DFT results

compound & space group & case & functional & remark & result & expt. \\
\hline
intermetallic Mg4Pt2Ga3 & - & film with its surfaces parallel to the (100) planes, about 14 Å thick (on the ordered crystal's own axes), with Li for the outermost Mg & GGA-PBEsol & - & electron work function 3.08 eV & - \\
Sc4SnGeS2 & P2/m & - & MACE-MPA-0 (machine-learned potential) & - & cell volume per atom 20.0 Å^3/atom & - \\
Mg3BN3 & P4/mmm & Na_Mg (5-fold site), 1 in 24 & r²SCAN & - & maximum site-projected spin moment 0.177 μ_B & - \\
InGaN2 & P-4m2 & neutral N vacancy (next to 4 Ga), 32-atom cell & HSE & - & computed widest band gap in the vicinity of the Fermi level 1.289 eV; computed E_LUMO − E_HOMO 0.000 eV & In0.5Ga0.5N (alloy, wurtzite, P63mc): band gap = 1.75 eV (film, 295 K, optical absorption) \\
ScInZnSe3 (scandium indium zinc selenide) & Cmcm & (110) face, 7.5 Å film & HISS & - & ionization potential (IP) 6.00 eV & - \\
LiYF4 & I41/a & (001) surface, 10.7 Å film & HISS & - & ionization potential (IP) 11.23 eV & - \\
(110) beta-Ni2P2O7 surface & - & 14.9 Å film & vdW-DF-cx & not the ground state & ionization potential (IP) 6.26 eV & - \\
6H-BaFeO3 & P63/mmc & Pb_Fe (site 2 of 2), 1 in 6 & r²SCAN & - & density of electronic states g(E) within roughly 0.4 eV on either side of the Fermi level 0.151 states/eV per atom; spin polarization near E_F -75.62 %; total magnetization of the cell 18 μ_B; maximum site-projected spin moment 3.779 μ_B & - \\